Calculated properties

DFT-r2SCAN predicts that Zr3FeO in No. 221 (on the lattice of Zr3TiO) has a frequency of the lowest Γ-point optical mode (negative values denote imaginary frequencies) of 115.6 1/cm.
DFT-r2SCAN predicts that NaKSeO4 in No. 82 has an electron band mass of 0.63 m₀.
HISS gives NiWO4 in P2/c (remark: not the ground state) a mean atomic volume of 10.6 Å^3/atom. Experimentally, NiWO4 (P2/c) has a volume of 10.65 Å³/atom (diffraction).
DFT-PBEsol predicts that Sr2V2O7 in No. 12 has a bulk modulus B of 64 GPa.
PET-OMat-S (machine-learned potential) predicts that Cd4Mg2Se5Te in No. 8 has an E_form of -0.77 eV/atom.
DFT-PBEsol gives NaYSeTe in No. 24 (+0.8% biaxial strain in the (001) plane) a static dielectric constant ε0 of 14.0.
r2SCAN+SOC predicts that InSiTe3 in No. 162 has a calculated smallest valence-to-conduction band gap at the same k-point of 0.915 eV.
DFT-r2SCAN predicts that Sr4ZrPb3O12 in No. 2 has a frequency of the lowest Γ-point optical mode (negative values denote imaginary frequencies) of 74.96 1/cm, an average electronic part of the relative permittivity of 5.061 and a directionally averaged long-wavelength refractive index of 2.250.
DFT-PBEsol gives MnRuAs4 in No. 10 a calculated E_gap of 0.00 eV.
DFT-HSE06 predicts that palmierite-type Ba3Nb2O8 has an E_form of -3.00 eV/atom.
OFR2 predicts that InAl3Sb4 in Cm (remark: doubtful: it includes the strain energy of another functional's geometry) has an E_form of -0.20 eV/atom.
DFT-PBEsol gives InN in F-43m (remark: without LO-TO splitting) a highest phonon wavenumber at q = 0 (without LO–TO splitting) of 451 1/cm. In experiments on InN (F-43m), the highest zone-centre phonon is 457 cm⁻¹ (film, Raman scattering).